DFT results

## MoTe2 (molybdenum(IV) telluride) [#187]
r2SCAN+rVV10 results
volume: 26.6 Å³/atom
observed: MoTe2 (P63/mmc): volume = 24.96 Å³/atom (diffraction)

## PtSbSe [#198]
r2SCAN meta-GGA results
volume: 21.7 Å³/atom

## β-gold monoselenide
r2SCAN+rVV10 results
volume: 23.4 Å³/atom
observed: volume = 23.02 Å³/atom (diffraction)

## AsPS3 [#46]
r2SCAN+rVV10 results
volume: 27.2 Å³/atom

## CoMgSr3O6 [#15]
r2SCAN+U results
volume: 12.8 Å³/atom

## Li14P2O3N6 [#147]
r2SCAN meta-GGA results
volume: 8.8 Å³/atom

## Au3Cs5H [#140]
r2SCAN meta-GGA results
volume: 41.7 Å³/atom

## V2FeAg2RbO8 [#147]
r2SCAN+U results
volume: 13.7 Å³/atom

## Sn5Te6 [#166]
r2SCAN+rVV10 results
volume: 31.8 Å³/atom

## VOBr (vanadium(III) oxide bromide) [#59]
r2SCAN+U+rVV10 results
volume: 18.0 Å³/atom
observed: volume = 17.92 Å³/atom (diffraction)

## Cs2Ba2(CO3)3 [I213]
r2SCAN meta-GGA results
volume: 17.4 Å³/atom

## SiAsSe [Pnna]
r2SCAN+rVV10 results
volume: 24.6 Å³/atom

## Cs2Cu3HfF12 [R-3m]
r2SCAN meta-GGA results
volume: 16.8 Å³/atom

## purple plague (AuAl2) [#225]
r2SCAN meta-GGA results
volume: 18.1 Å³/atom
observed: volume = 18.00 Å³/atom (diffraction)

## CrCu2S4 [#121]
r2SCAN+rVV10 results
volume: 19.3 Å³/atom

## ZrU2K3O9 [#156]
r2SCAN+U results
volume: 15.2 Å³/atom